Computed values

Task: estimate the r2SCAN+rVV10 result for trigonal cesium hexahydroperoxostannate in P-3, No. 147.
Answer: cell volume per atom 11.7 Å³ per atom
Experiment gives it a volume of 12.02 Å³/atom (150 K, diffraction).

Task: estimate the r2SCAN result for antiperovskite Co3SnC in Pm-3m.
Answer: principal EFG component Vzz at the Co site 1.04 ×10²¹ V/m², EFG asymmetry (Co) 0.00, magnitude of the Co quadrupole coupling constant 10.6 MHz, highest pure quadrupole resonance frequency of cobalt 2.27 MHz, principal EFG component Vzz at the Sn site 0.00 ×10²¹ V/m² and principal EFG component Vzz at the C site 0.00 ×10²¹ V/m²